Task: estimate the HSE06 hybrid DFT result for tetragonal Rb3TiF7 in P4/mbm.
Answer: theoretical energy gap 4.97 eV

Q: What does DFT-LDA give for SnSi11 in C222?
A: The theoretical energy gap is 0.00 eV.

Q: What does DFT-LDA give for rhombohedral Se in R-3?
A: The theoretical energy gap is 1.04 eV.
Measurements on Se (R-3) find a band gap of 1.9 eV (rhombohedral (Se6 rings)).

Q: What does HSE06@PBE give for a 2D slab of Bi2Te3?
A: The theoretical energy gap is 1.45 eV.

Task: estimate the DFT (PBEsol) result for Pb3Ge3WO12 in R3 (-2% biaxial strain in the (0001) plane).
Answer: theoretical energy gap 3.55 eV

Task: estimate the rev-vdW-DF2 result for trigonal ScGe2SbSe5 in P3m1.
Answer: theoretical energy gap 0.59 eV

Task: estimate the DFT (PBE) result for rhombohedral TaWB2 in R-3m (lattice fixed to that of TaWC2).
Answer: theoretical energy gap 0.00 eV

Task: estimate the HSEsol result for cubic Ba2AlTaO6 in Fm-3m.
Answer: theoretical energy gap 5.04 eV

Q: What does DFT-LDA give for erniggliite (Tl2As2SnS6) (+2.4% (0001) biaxial strain)?
A: The theoretical energy gap is 0.64 eV.
Experimentally, unstrained Tl2As2SnS6 (P-3) has a band gap of 1.68 eV (powder, diffuse reflectance).

Task: estimate the DFT-LDA result for carobbiite (KF).
Answer: theoretical energy gap 5.93 eV
As measured, it has a band gap of 10.9 eV.

Task: estimate the DFT (PBE) result for tetragonal RuAl2 in I4/mmm (under uniaxial strain of +1% in the [100] direction).
Answer: theoretical energy gap 0.00 eV
In the lab, unstrained RuAl2 (Fddd) shows a band gap of 0.3 eV (polycrystal, 95% dense, Arrhenius fit of resistivity above 500 K).

Task: estimate the r2SCAN meta-GGA result for La2CdSn in Amm2.
Answer: theoretical energy gap 0.00 eV

Q: What does revPBE give for FeNi2O4 in Fd-3m (remark: doubtful)?
A: The theoretical energy gap is 0.00 eV.

Task: estimate the DFT (PBEsol) result for orthorhombic HfNb3S8 in Cmmm.
Answer: theoretical energy gap 0.00 eV

Q: What does HSE03 give for wurtzite LiI (-1.5% (0001) biaxial strain)?
A: The theoretical energy gap is 5.28 eV.
When LiI (P63mc) is measured, the optical gap is 6.12 eV (film, exciton spectrum).

Q: What does SCAN give for rhombohedral Sb2SeTe2 in R3m?
A: The theoretical energy gap is 0.21 eV.
As measured, Sb2SeTe2 (alloy, R-3m) has a band gap of 0.42 eV (98 K, FTIR).

Task: estimate the HSE06 hybrid DFT result for 2H β-GaSe (+2.4% (0001) biaxial strain).
Answer: theoretical energy gap 1.13 eV
Experimentally, unstrained GaSe (P63/mmc) has a band gap of 2.0 eV.

Task: estimate the HSEsol result for trigonal In3AlGa2P3As3 in P31m (-0.5% (0001) biaxial strain).
Answer: theoretical energy gap 0.62 eV

Task: estimate the r2SCAN meta-GGA result for rhombohedral In2GaAl2As5 in R3m (-3% (11-20) biaxial strain).
Answer: theoretical energy gap 0.63 eV

Task: estimate the DFT (PBE) result for monoclinic TaNbO5 in P21/m (-4.5% equibiaxial strain in (001), other strain components zero).
Answer: theoretical energy gap 1.65 eV

Q: What does HSE06@PBE give for orthorhombic WMo3Te8 in Pmm2?
A: The theoretical energy gap is 1.12 eV.

Q: What does GW (G0W0@PBE) give for hexagonal In2GaAlO6 in P-6m2 (-2.25% (0001) biaxial strain)?
A: The theoretical energy gap is 3.79 eV.

Task: estimate the DFT (PBEsol) result for monoclinic TiGeO4 in P21/c (lattice fixed to that of SnGeO4).
Answer: theoretical energy gap 1.19 eV

Q: What does DFT (PBEsol) give for a 2D slab of MoS2?
A: The theoretical energy gap is 1.81 eV.

Q: What does HSE06@PBE give for K2TaNbO6 in P4/mmm (+1% biaxial strain in the (110) plane)?
A: The theoretical energy gap is 3.45 eV.
In the lab, unstrained KTa0.5Nb0.5O3 (alloy) shows a band gap of 3.6 eV.

Q: What does DFT-LDA give for delafossite CuInO2 in R-3m?
A: The theoretical energy gap is 0.54 eV.

Q: What does DFT-LDA give for CoNi2Mn in P2/m?
A: The theoretical energy gap is 0.00 eV.

Q: What does HSE06@PBE give for monoclinic MgZnO2 in C2/m?
A: The theoretical energy gap is 3.81 eV.
As measured, Mg0.5Zn0.5O (alloy) has a band gap of 4.5 eV (film).

Task: estimate the PBE+rVV10L result for monoclinic TaNb3W4Mo4 in Cm (under uniaxial strain of +3% in the [100] direction).
Answer: theoretical energy gap 0.00 eV

Task: estimate the PBE+D3(BJ) result for trigonal InAlP2 in P3m1.
Answer: theoretical energy gap 1.28 eV
When Al0.5In0.5P (alloy, F-43m) is measured, the smallest direct gap is 2.61 eV (film, 6e+17 carriers per cm³, p-type cladding layer in laser structure, photoreflectance).

Q: What does DFT (PBEsol) give for cubic Tl2InScF6 in Fm-3m?
A: The theoretical energy gap is 1.75 eV.

Task: estimate the DFT (PBEsol) result for Pb2BiTaO6 in Pmna.
Answer: theoretical energy gap 0.00 eV